Benchmark for Heusler MnPd2Sb (Fm-3m)

Lattice constant a. In the lab it is 6.428 Å (L2_1, x-ray analysis), 6.424 Å (diffraction), 6.419 Å (L21, 298 K) and 6.42 Å (L2_1 Heusler). Calculations give 6.366 Å with GGA-PBEsol and 6.472 Å with GGA-PBE.

Volume. In the lab it is 16.57 Å³/atom (diffraction). Calculations give 16.13 Å³/atom with GGA-PBEsol, 16.66 Å³/atom with rSCAN, 16.9 Å³/atom with PET-OMat-S (machine-learned potential), 16.69 Å³/atom with r²SCAN, 16.94 Å³/atom with GGA-PBE, 17 Å³/atom with SevenNet-0 (machine-learned potential), 16.94 Å³/atom with SevenNet-l3i5 (machine-learned potential) and 16.99 Å³/atom with MACE-MPA-0 (machine-learned potential).

Net moment. Measurements give 1.1 μB (saturation moment per atom, L2_1 Heusler). Calculations give 1.05 μB/atom with LDA (VWN), 1.081 μB/atom with GGA-PBE, 1.064 μB/atom with GGA-PBEsol, 1.12 μB/atom with r²SCAN+rVV10, 1.097 μB/atom with TPSS, 1.096 μB/atom with PW91, 1.106 μB/atom with MS2, 1.079 μB/atom with WC, 1.123 μB/atom with rSCAN, 1.115 μB/atom with r²SCAN, 1.067 μB/atom with PBE+D2 and 1.056 μB/atom with LDA.